DFT results

With r2SCAN+rVV10, we obtain for monoclinic scandium(III) oxide (+0.75% uniaxial strain along [001]) an atomic volume of 11.0 A^3/atom. In the lab, unstrained Sc2O3 (Ia-3) shows a volume of 11.80 Å³/atom (diffraction).